Computed values

tetragonal HfTi2BaO6 [P4/mmm, #123]; rSCAN (remark: doubtful: it includes the strain energy of another functional's geometry); heat of formation -3.0 eV atom⁻¹
tetragonal Sn7MgO8 [I4mm, #107]; PBE+D3(BJ); heat of formation -1.5 eV atom⁻¹
CoCuSn8 [C222]; MACE-MPA-0 (machine-learned potential); heat of formation 0.0 eV atom⁻¹
Hf2N2O [I4/mmm]; DFT (r2SCAN); heat of formation -2.5 eV atom⁻¹
tetragonal ordered W0.5Mo0.5O3 [P4/nmm, #129], 100% unlike-species pairs, P4/nmm ordering; DFT-PBEsol; heat of formation -2.1 eV atom⁻¹
Ce2SnO6 [P-3m1]; r2SCAN+rVV10 (remark: doubtful: it includes the strain energy of another functional's geometry); heat of formation -3.1 eV atom⁻¹
triclinic ZnFeC2O6 [P-1, #2]; PBE+U; heat of formation -1.8 eV atom⁻¹
Pt4GeHf [P-6m2]; DFT (r2SCAN); heat of formation -0.6 eV atom⁻¹
Ca2MgZnN2I2 [Cmm2]; DFT-PBEsol; heat of formation -0.8 eV atom⁻¹
tetragonal TaScO4 [I-4m2, #119]; DFT-PBEsol; heat of formation -3.3 eV atom⁻¹
tetragonal FeRuPr2Si2 [P-4m2, #115]; PET-OMat-S (machine-learned potential); heat of formation -0.6 eV atom⁻¹
hexagonal PNbC2 [P63mc, #186]; PBE+D3(BJ); heat of formation 0.3 eV atom⁻¹
monoclinic MoZrTi2S8 [C2/m, #12]; DFT-PBEsol; heat of formation -1.2 eV atom⁻¹
monoclinic Mo2W2BP [P21, #4]; PET-MAD-S 1.6 (machine-learned potential); heat of formation -0.1 eV atom⁻¹
hexagonal FeSi [P63/mmc, #194], initialized in the wurtzite phase; MACE-MPA-0 (machine-learned potential); heat of formation 0.2 eV atom⁻¹; vs experimental value: FeSi (P213): formation enthalpy -19 kcal/mol (298 K)
monoclinic ordered WS1.25Se0.75 [Pm, #6], 25% unlike-species pairs, Pm ordering; DFT (LDA) (remark: doubtful: it includes the strain energy of another functional's geometry); heat of formation -0.9 eV atom⁻¹
orthorhombic Sn2LaNaO6 [Pmm2, #25]; DFT (LDA); heat of formation -2.5 eV atom⁻¹
Al4PSb3 [Cm]; DFT (r2SCAN) (remark: doubtful: it includes the strain energy of another functional's geometry); heat of formation -0.3 eV atom⁻¹
CoNi2Mn [P2/m]; optB88-vdW (remark: doubtful: it includes the strain energy of another functional's geometry); heat of formation 0.0 eV atom⁻¹
tetragonal ordered Hf0.5Ti0.5RuO4 [P4mm, #99]; optB88-vdW (remark: doubtful: it includes the strain energy of another functional's geometry); heat of formation -2.3 eV atom⁻¹
orthorhombic TiSnPb2O6 [Pmm2, #25]; DFT-PBEsol; heat of formation -1.9 eV atom⁻¹
CSiO4 [F-43m]; PW91 (remark: doubtful: it includes the strain energy of another functional's geometry); heat of formation -1.7 eV atom⁻¹
trigonal Ni2CoSi6 [P-3m1, #164]; SevenNet-l3i5 (machine-learned potential); heat of formation -0.4 eV atom⁻¹
triclinic ordered Mg2HfSn0.5Si0.5N4 [P1, #1]; DFT-PBEsol (remark: doubtful: it includes the strain energy of another functional's geometry); heat of formation -1.1 eV atom⁻¹
monoclinic ordered In0.5GaAl0.5Se3 [Cm, #8]; DFT-PBE; heat of formation -0.6 eV atom⁻¹
hexagonal La4P2O3 [P-6m2, #187]; MACE-MPA-0 (machine-learned potential); heat of formation -2.5 eV atom⁻¹
monoclinic Ni3Co3MoTa [Pm, #6]; DFT (r2SCAN) (remark: doubtful: it includes the strain energy of another functional's geometry); heat of formation -0.1 eV atom⁻¹
trigonal GaB2N2P [P3m1, #156]; LAK (remark: doubtful: it includes the strain energy of another functional's geometry); heat of formation -0.3 eV atom⁻¹
orthorhombic ordered Hf0.5Ti0.5O2 [P21212, #18]; DFT-PBEsol; heat of formation -3.4 eV atom⁻¹; vs experimental value: HfTiO4 (orthorhombic alpha-PbO2 type, disordered, Pbcn): formation enthalpy -2034 kJ/mol (powder, 298 K, oxide-melt solution calorimetry with tabulated oxide enthalpies)
TaWCN [P4/mmm]; DFT-PBEsol; heat of formation -0.4 eV atom⁻¹
Mg3FeTe4 [P-4m2]; DFT (LDA); heat of formation -0.5 eV atom⁻¹
Li2ScYS4 [C2/m]; DFT (r2SCAN); heat of formation -2.1 eV atom⁻¹